Simulation summary

PBE run on ordered Na₁.₅Li₀.₅CO₃ (space group Cm) finished: V/N = 12.1 Å3/atom
rev-vdW-DF2 run on ordered Mo₀.₂₅W₀.₇₅Se₀.₅Te₁.₅ (space group Pmm2) finished: V/N = 24.3 Å3/atom
PBE run on ordered In₀.₅Ga₀.₂₅Al₀.₂₅Sb (space group P3m1), Hg at the In position (Hg_In) (site 2 of 2), 1 in 8 finished: theoretical occupied-unoccupied gap = 0.000 eV
PBEsol run on Al₆P₃As₂Sb(1 0 0) (space group C2), 12.0 Å film finished: mean nearest-neighbour distance = 2.399 Å, vertical distance between the film's topmost and bottommost nuclei = 10.56 Å, shortest interatomic distance = 2.340 Å
HSE06@PBE run on LiAsSe2 (space group C2/m), (110) surface, 5.4 Å film finished: theoretical band gap E_g = 0.55 eV; vs measured: bulk LiAsSe2 (Cc): band gap = 1.11 eV (powder)
WC run on CoIrSi₂, (001)-oriented slab, about 9 Å thick, with Pt for the outermost Ir finished: workfunction = 4.91 eV
PET-OMat-S+D3(BJ) (machine-learned potential) run on gray Se, neutral Li interstitial (Liᵢ), under +3% of biaxial strain in the (0001) plane, 27-atom cell, from the pure elements finished: formation energy E_f = -1.24 eV
PBEsol run on InVC2 (space group R3m) (remark: without LO-TO splitting) finished: highest Γ-point phonon frequency = 823 cm^-1
PBEsol run on CuTi₂(0 0 1) (space group I4/mmm), 10.6 Å film finished: D(E) averaged from about 0.2 eV below to about 0.2 eV above E_F = 1.765 states/eV per atom
AM05 run on ZnMgSiO₄ (space group Imma) finished: effective mass of electrons = 0.32 m_0
PBEsol run on cubic Ag₂O(1 1 1) (space group Pn3̄m), 10.9 Å film finished: mean nearest-neighbour distance = 2.040 Å, vertical distance between the film's topmost and bottommost nuclei = 9.482 Å, shortest interatomic distance = 2.012 Å
r2SCAN run on ordered Mg₀.₅Cd₀.₂₅Zn₀.₂₅S (space group R3m), Br at the S position (Br_S) (next to 3 Mg and 1 Zn), 1 in 16 (remark: doubtful) finished: energy of substitution = 1.95 eV
LDA run on GeSb₂Te₄ (space group R3m) finished: V/N = 29.8 Å3/atom
LDA run on ordered W₀.₅Mo₀.₅S₂ (space group P6̄m2), neutral S monovacancy (V_S) (next to 3 Mo), under +2% of biaxial strain in the (0001) plane, 24-atom cell finished: theoretical occupied-unoccupied gap = 0.000 eV
PBEsol run on SnZnHgSe₄ (space group I4̄) finished: E_f = -0.38 eV/atom
PBE run on maslovite (BiPtTe), (0 0 1) surface plane, 10.2 Å film finished: specific surface energy = 0.37 J m⁻²